Task: estimate the PBEsol result for the (110) surface of LiCuO (space group I4/mmm).
Answer: IP 3.90 eV

Q: What does r2SCAN give for the (010) surface of HgAl2SiO6 (space group P21/c)?
A: The IP is 7.14 eV.

Task: estimate the r2SCAN+rVV10 result for the (101) face of orthorhombic LaLuSe3 (space group Pnma).
Answer: IP 6.05 eV

Q: What does r2SCAN+rVV10 give for the (100) face of tetragonal Rb2ZnSiO4 (space group I-4)?
A: The IP is 4.16 eV.

Task: estimate the r2SCAN result for the (010) face of HP-clinoenstatite magnesium metasilicate.
Answer: IP 7.20 eV

Task: estimate the r2SCAN+D4 result for the (010) face of monoclinic AlMo3Si2(NH)2(OH)N6 (space group Cm).
Answer: IP 4.86 eV

Task: estimate the r2SCAN+rVV10 result for the (001) face of monoclinic Rb2NaLiSrCa3I12 (space group C2).
Answer: IP 7.21 eV

Q: What does r2SCAN+rVV10 give for the (100) face of orthorhombic WMoSe2S2 (space group Pmma)?
A: The IP is 5.42 eV.

Task: estimate the r2SCAN result for the (001) face of orthorhombic SiAs2O5 (space group Pbcm).
Answer: IP 6.36 eV

Task: estimate the r2SCAN+U+rVV10 result for the (001) face of monoclinic CaCu6O8 (space group C2/m).
Answer: IP 6.02 eV

Task: estimate the r2SCAN result for the (110) face of orthorhombic RhSnCl5 (space group P212121).
Answer: IP 7.21 eV

Task: estimate the r2SCAN result for the (001) face of tetragonal gadolinium pyrosilicate (Gd2Si2O7) (space group P41212).
Answer: IP 5.69 eV

Measurements on CsSnCl3 (Pm-3m) find an ionisation energy of 6.44 eV (film, UPS aligned with DFT DOS).
Task: estimate the r2SCAN+rVV10 result for the (100) face of orthorhombic cesium tin chloride (CsSnCl3) (space group Pnma).
Answer: IP 5.24 eV

Task: estimate the r2SCAN result for the (110) face of orthorhombic MgBeTe2 (space group Pna21).
Answer: IP 6.01 eV

Q: What does r2SCAN give for the (001) face of orthorhombic LuSI (space group Pmmn)?
A: The IP is 6.72 eV.

Task: estimate the r2SCAN result for the (010) surface of SrMgB2O5 (space group Pbca).
Answer: IP 5.93 eV

Q: What does r2SCAN give for the (131) face of monoclinic Na3Cd2SbO6 (space group C2/m)?
A: The IP is 5.00 eV.

Task: estimate the r2SCAN+rVV10 result for the (010) face of orthorhombic silicon monotelluride (SiTe) (space group Cmc21).
Answer: IP 4.81 eV

Q: What does r2SCAN+rVV10 give for the (10-3) face of monoclinic ZnBe4Se5 (space group C2)?
A: The IP is 6.19 eV.

Q: What does r2SCAN+rVV10 give for the (310) face of orthorhombic Al3AsP2 (space group Cmc21)?
A: The IP is 5.80 eV.

Task: estimate the r2SCAN result for the (110) face of orthorhombic Li8P2Se (space group Immm).
Answer: IP 3.32 eV

Task: estimate the r2SCAN result for the (001) surface of Ruddlesden–Popper Sr3Ti2O7 (space group I4/mmm).
Answer: IP 4.03 eV

Q: What does r2SCAN give for the (001) face of monoclinic RbNaGe2O5 (space group P21/c)?
A: The IP is 4.41 eV.

Q: What does r2SCAN+rVV10 give for the (100) face of tetragonal Ag2Cd7S8 (space group I-4m2)?
A: The IP is 5.92 eV.

Q: What does r2SCAN give for the (001) surface of Be2Si2C3 (space group P42/nmc)?
A: The IP is 3.28 eV.

Q: What does r2SCAN give for the (100) face of orthorhombic SrRh2O4 (space group Pnma)?
A: The IP is 1.52 eV.

Task: estimate the r2SCAN+rVV10 result for the (100) face of monoclinic LaGeSe3 (space group P21/c).
Answer: IP 5.31 eV

Q: What does r2SCAN give for the (001) face of monoclinic HfZrTeSe3 (space group C2/m)?
A: The IP is 5.49 eV.

Task: estimate the r2SCAN result for the (0001) surface of MoSi2P4 (space group R3m).
Answer: IP 5.58 eV

Task: estimate the r2SCAN+rVV10 result for the (0001) face of trigonal Mg2SI2 (space group P-3m1).
Answer: IP 6.26 eV

Q: What does r2SCAN+rVV10 give for the (102) surface of AgMg2AlSe4 (space group I-42m)?
A: The IP is 5.81 eV.

Task: estimate the r2SCAN result for the (112) surface of ThHfO4 (space group I41/a).
Answer: IP 6.20 eV